First-principles data

| Formula | Symmetry | Case | Method | Remark | Computed band gap [eV] | observed |
|---|---|---|---|---|---|---|
| HgZn2In2O6 | R3m | - | LDA | - | 0.00 | - |
| Cd2GaNaSe4 | #31 | - | LAK | - | 1.96 | - |
| IrNi2Ru3 | #156 | - | r²SCAN | - | 0.00 | - |
| As3Ga3NSb | #25 | - | HSE06 | - | 0.00 | - |
| IrPrPt | #74 | -1% axial strain in the [100] direction | LDA | - | 0.00 | - |
| BaCdO2 | #166 | - | LDA | - | 1.45 | - |
| BeTe | P-3m1 | - | PBEsol+D3 | - | 2.47 | BeTe (F-43m): band gap = 2.8 eV |
| CdIn2Se4 | #121 | - | LDA | - | 0.60 | CdIn2Se4 (phase not stated): band gap = 1.55 eV (298 K) |
| Al5As2P2Sb | #160 | - | B1WC | - | 1.04 | - |
| AgSn2 | #140 | - | HSE06 | - | 0.00 | - |
| L12 Al3Y | #221 | - | PBEsol | - | 0.00 | - |
| AuIrS2 | #166 | - | MS-B86bl | - | 1.20 | - |
| Cs2Ag2SeTe | P-6m2 | on the lattice of Rb2Ag2SeTe | HSE06 | - | 1.09 | - |
| BrCd3Cl2Sb | #6 | - | DD-PBE0 | - | 1.74 | - |
| Au2CdGeS3Se | #8 | - | r2SCAN+SOC | - | 0.65 | - |
| BLi2 | #166 | - | HSE06 | - | 0.00 | - |
| SnPb3S3Se | Pmmm | - | HISS+SOC | - | 0.18 | - |
| B2Ru2Zn | #127 | lattice fixed to that of MgRu2B2 | AM05 | - | 0.00 | - |
| C3HfSi2 | #44 | - | r²SCAN | - | 0.74 | - |
| Bi2BrLaO4 | #123 | - | HSE06 | - | 2.12 | - |
| N3O2SSc6 | #12 | - | SCAN | - | 0.00 | - |
| AlHfSc2 | #123 | - | WC | - | 0.00 | - |
| FeO2 | #102 | +0.8% axial strain in the [100] direction | HSE06 | - | 1.26 | - |
| NiTi2 | #139 | (001) plane strained biaxially by -1.2% | rMS-RPBEl | - | 0.00 | - |
| AsGa2P | #31 | - | HSE06 | - | 2.03 | AsGa2P (alloy, F-43m): band gap = 2.0 eV (300 K) |
| AlIn3P4 | #215 | - | HSE06 | - | 2.06 | AlIn3P4 (alloy, P63mc): band gap = 2.05 eV (nanostructure, 300 K, cathodoluminescence) |
| AuF | I4/mmm | - | r2SCAN+rVV10 | - | 0.00 | - |
| NbSe2Cl2 | C2/m | - | HISS | - | 2.08 | - |
| MgS3Se3Zn5 | #156 | +2.4% (0001) biaxial strain, out-of-plane dimension fixed | OFR2 | - | 1.73 | - |
| Al2As3Bi3In4 | #156 | - | HISS+SOC | doubtful: so small a gap may close between the k-points | 0.06 | - |
| GaO2PSe2 | #1 | - | PBEsol | - | 2.15 | - |
| Cl4H2KRb | #97 | - | r2SCAN+D4 | - | 6.25 | - |